First-principles data

Formula, Symmetry, Case, Theory, Remark, Result, experiment
trigonal Co2NiGa3, P-3m1, -, GGA-PBEsol, -, density of states within about 0.4 eV of the Fermi level 0.618 states/eV per atom; spin polarisation near the Fermi level -3.94 %; shear modulus (Hill average) 43.43 GPa; Young's modulus (Hill average) 120.9 GPa; elastic constant C11 298.9 GPa; elastic constant C12 144.4 GPa, -
2H-NbSe2, -, "Te_Se, site fraction 1/16", r²SCAN+D3(BJ), -, lattice constant a 3.479 Å; lattice constant c 12.94 Å; mean distance from the doped site to its 3 nearest neighbours 2.810 Å; change in volume per atom 1.608 %, -
monoclinic ordered Cd0.6Hg0.4Se0.4Te0.6, Cm, "neutral V_Te (next to 4 Cd), 30 atoms per supercell, pure elements as reference", GGA-PBEsol, -, defect formation energy 2.4 eV, -
tetragonal NbMn4P2 (001) surface, P4_2/mnm, film 9.0 angstroms in thickness, r²SCAN, -, work function 4.5 eV, -
tetragonal ScFeAl2 (110) surface, P4/mmm, film 6.2 angstroms in thickness, PET-OMat-S (machine-learned potential), -, surface energy 1.4 J/m², -
tetragonal HfZr3NbN5, I4mm, "neutral V_Hf, 50 atoms per supercell, pure elements as reference", PET-OMAD-S (machine-learned potential), "doubtful: the cells may differ in a second way, such as a distortion that only some of them made, so their differences needn't come from the stated change", defect formation energy 2.5 eV, -
monoclinic ordered Sn0.25Ge0.75 (100) surface, P2/m, "H-passivated thin film, t = 13.6 Å", WC, doubtful: a label or description may not fit the structure that was computed, work function 4.2 eV, -
trigonal ordered PtSe1.2Te0.8, P3m1, -, r²SCAN+D3(BJ), -, lattice constant a 3.872 Å; lattice constant c 25.62 Å, -
Rb2NbO3F, I4mm, -, GAM, doubtful: it includes the strain energy of another functional's geometry, energy of formation -2.3 eV per atom, -
TiV7, R-3m, "neutral V vacancy (next to 1 Ti and 13 V), 32-atom cell, Ti-rich", AM05, doubtful: it includes the strain energy of another functional's geometry, defect formation energy 2.5 eV, -
hexagonal PtPd (11-20) surface, P-6m2, film 9.5 angstroms in thickness, HLE17, doubtful, density of states within about 0.2 eV of the Fermi level 1.954 states/eV per atom, -
cubic NaRhF6 (001) surface, Fm-3m, film 4.2 angstroms in thickness, r²SCAN, -, electron affinity 7.5 eV, -
CoPt2Pd, P4/mmm, -, EAM (force field), -, elastic constant C44 86.81 GPa; Poisson's ratio (Hill average) 0.382; longitudinal speed of sound in a polycrystal 4.497 km/s; transverse speed of sound in a polycrystal 1.965 km/s; elastic Debye temperature 275.3 K, -
monoclinic SnGe2SeTe2 (010) surface, Cm, film 6.3 angstroms in thickness, LAK, "doubtful: the k-mesh, or the interpolation on it, may be too coarse", calculated band gap 0.4 eV, -
FeGaGe, Fddd, -, DFT-LDA, -, density of states within about 0.4 eV of the Fermi level 0.555 states/eV per atom; spin polarisation near the Fermi level -23.07 %; largest spin moment on one atom 1.168 μB, -
triclinic MoO3, P1, -, mBEEF, -, calculated widest gap near the Fermi level 2.123 eV; calculated gap between filled and empty levels 2.123 eV, "MoO3 (orthorhombic alpha-MoO3, Pnma): band gap 3.2 eV"
tetragonal La2Pd4AuAl3, P-4m2, "neutral Al_La, 40 atoms per supercell, pure elements as reference", r²SCAN, -, defect formation energy 2.5 eV, -
cubic Cs2CrF6 (110) surface, Fm-3m, film 12.6 angstroms in thickness, HLE16, -, largest spin moment on one atom 2.392 μB, -
stannite Cu2ZnSiS4, I-42m, "Sb_S, site fraction 1/16", PET-OMat-S (machine-learned potential), -, substitution energy 2.2 eV, -
hexagonal Ti4BiN2S, P-6m2, "neutral V_Ti (site 2 of 2), supercell of 32 atoms", DFT-LDA, -, density of states within about 0.4 eV of the Fermi level 0.539 states/eV per atom, -
Hf3ZrC2N2, C2/m, "(010) surface, 6.5 Å film", GGA-PBEsol, -, density of states within about 0.2 eV of the Fermi level 0.525 states/eV per atom, -
rhombohedral Fe2PtNi (10-10) surface, R-3m, film 5.3 angstroms in thickness, r²SCAN, doubtful: it includes the strain energy of another functional's geometry, surface energy 2.0 J/m², -
tetragonal YAuO (100) surface, P4/nmm, film 5.7 angstroms in thickness, SG4, -, electron affinity 2.9 eV, -
tetragonal TiPd14Sn, P4/mmm, "neutral V_Pd (site 1 of 5), 32 atoms per supercell, pure elements as reference", optPBE-vdW, doubtful: it includes the strain energy of another functional's geometry, defect formation energy 1.2 eV, -